Calculated properties

At the DFT-PBEsol level, orthorhombic Bi4Se3O4 in Amm2, no. 38 shows a calculated band gap of 0.53 eV.
At the DFT (r2SCAN) level, rhombohedral AlB3As4 in R3m, no. 160 (at the lattice parameters of AlB3P4) shows a density of states within about 0.2 eV of the Fermi level of 0.087 states/eV per atom.
At the MACE-MPA-0 (machine-learned potential) level, MgHg3ZnTe5 in R3m (+1.2% uniaxial strain along [11-20]) shows a lowest optical phonon at the zone centre (negative if imaginary) of 18.92 cm⁻¹.
At the DFT-PBEsol level, rhombohedral CdInPSe in R3m, no. 160 shows a bulk modulus of 59 GPa.
According to DFT-PBEsol, InAl2PAs2 in Cm has a mean electron effective mass of 0.33 m_e.
At the DFT (r2SCAN) level, monoclinic La4N2O3 in C2/m, no. 12 shows a formation energy of -2.63 eV/atom.
According to hybrid DFT (HSE06), Al4NP2As in R3m has a mean electron effective mass of 0.20 m_e.
According to r2SCAN+rVV10, SnPb3Te4 in Pm-3m (remark: doubtful: the gap is so narrow that the bands may be inverted) has a hole mass (harmonic mean over directions) of 0.029 m_e.
At the PBEsol+DMFT level, cubic CrAu3 in Pm-3m, no. 221 (remark: not the ground state) shows a largest lasting moment of a d shell in the paramagnet of 4.536 μB and a largest instantaneous moment of a d shell of 4.590 μB.
At the DFT-PBEsol level, monoclinic Ag2NaInI4 in P2/m, no. 10 (remark: without LO-TO splitting) shows a highest zone-center phonon frequency of 124 cm-1.
According to r2SCAN+D3(BJ), 1T-PtSe2 in P-3m1, no. 164 (+0.5% [11-20] uniaxial strain) has a density of states within about 0.2 eV of the Fermi level of 0.150 states/eV per atom, an energy relative to the unstrained cell of 0.225 meV/atom, a uniaxial stress, positive in tension of 0.624 GPa and a mean Fermi velocity of 3.471 10⁵ m/s.
According to hybrid DFT (HSE06), WTi2TaC4 in R3m has a density of states within about 0.2 eV of the Fermi level of 0.272 states/eV per atom.
According to DFT-PBEsol, rhombohedral RaGa2H6 in R3m, no. 160 (remark: doubtful) has a mean electron effective mass of 0.45 m_e.
At the optB88-vdW level, orthorhombic SiS2 in Ibam (-2.25% uniaxial strain along [010]) shows a volume of 24.3 Å³/atom. As measured, unstrained SiS2 (Ibam) has a volume of 24.65 Å³/atom (diffraction).
According to DFT (r2SCAN), orthorhombic HfAg in Pmma, no. 51 has a density of states within about 0.2 eV of the Fermi level of 0.909 states/eV per atom and a mean Fermi velocity of 3.697 10⁵ m/s.
According to DFT (r2SCAN), monoclinic ordered In0.25Ga0.75Sb0.5As0.5 in Pm, no. 6 has a density of 5.481 g/cm³, a mean distance to the nearest neighbour of 2.547 Å, a lattice constant a of 7.000 Å, a lattice constant b of 4.223 Å, a lattice constant c of 7.351 Å and a β of the conventional cell of 90.14 °.
According to MACE-MPA-0 (machine-learned potential), NiAs-type TiAs in P63/mmc (+3% shear strain between [11-20] and [1-100]) has an energy relative to the unstrained cell of 3.684 meV/atom and a shear stress of 2.148 GPa.
According to SevenNet-0 (machine-learned potential), hexagonal TiZr2 in P6/mmm, no. 191 has a lowest optical phonon at the zone centre (negative if imaginary) of -58.92 cm⁻¹.
At the DFT (LDA) level, BaZrN2 in I-42d shows a mean electronic relative permittivity of 6.922, a long-wavelength refractive index (mean over directions) of 2.631 and a birefringence (extraordinary less ordinary index) of -0.139.
At the DFT (r2SCAN) level, hexagonal HfZrVN3 in P-6m2, no. 187 shows a volume of 10.8 Å³/atom.
At the DFT (r2SCAN) level, triclinic ordered Cs0.75K0.25HO in P1, no. 1 shows a volume of 17.6 Å³/atom.
At the DFT (r2SCAN) level, tetragonal Mn2Fe2Ni in I4mm, no. 107 (ε = +1% along [001], all other strain components zero) shows a mean distance to the nearest neighbour of 2.522 Å, a shortest distance from Fe to its first shell of neighbours of 2.451 Å and a longest distance from Fe to its first shell of neighbours of 2.628 Å.
At the GFN1-xTB (tight binding) level, tetragonal Si2CGe in P-4m2, no. 115 (ε = -1.5% along [100], all other strain components zero) shows an energy relative to the unstrained cell of 2.967 meV/atom and a uniaxial stress, positive in tension of -3.853 GPa.
At the hybrid DFT (HSE06) level, cubic AlN in F-43m, no. 216 (ε = -1.5% along [111], all other strain components zero) shows a calculated smallest direct gap of 5.624 eV. Experimentally, AlN (F-43m) has a smallest direct gap of 5.93 eV (film, spectroscopic ellipsometry).
At the PET-OMAD-S (machine-learned potential) level, HgInSbSe in R3m shows a shear modulus (Hill average) of 16.96 GPa, a Young's modulus (Hill average) of 45.12 GPa, an elastic constant C11 of 69.68 GPa, an elastic constant C12 of 30.34 GPa, an elastic constant C13 of 29.18 GPa and an elastic constant C33 of 82.15 GPa.
At the hybrid DFT (HSE06) level, triclinic ordered W0.8Mo0.2 in P-1, no. 2 shows a calculated band gap of 0.00 eV.
According to DFT (r2SCAN), Ag6N2O6SeS in R3 (remark: without LO-TO splitting) has a highest zone-center phonon frequency of 996 cm-1.
At the DFT-PBEsol level, Sn4GeTe5 in I4 (+1.12% shear strain between [100] and [001]) shows an energy relative to the unstrained cell of 0.134 meV/atom and a shear stress of 0.130 GPa.
At the evGW@r2SCAN level, monoclinic Sr2Hf3O8 in C2/m, no. 12 shows a calculated smallest direct gap of 7.274 eV.
According to r2SCAN+SOC, trigonal FePd2Al3 in P-3m1, no. 164 (remark: not the ground state) has a net magnetic moment of 0.29 μB/atom.
At the PET-OMat-S (machine-learned potential) level, monoclinic Be3Hg2Se3Te2 in Cm, no. 8 (remark: without LO-TO splitting) shows a highest zone-center phonon frequency of 497 cm-1.
At the SevenNet-0 (machine-learned potential) level, tetragonal ordered Ta1.5Nb0.5Re in P4/mmm, no. 123 shows a formation energy of -0.28 eV/atom.